Simulation summary

HSE06+D3 run on Se2 W1 (space group P-6m2), under 4 GPa pressure finished: theoretical band gap = 1.7 eV; vs expt.: Se2 W1 (P-6m2): optical gap 1.74 eV (film, 1 layer, 0 K, photoluminescence of the neutral exciton)
DD-RSH-CAM run on CaLi4As2 (space group R-3m) finished: theoretical band gap = 1.6 eV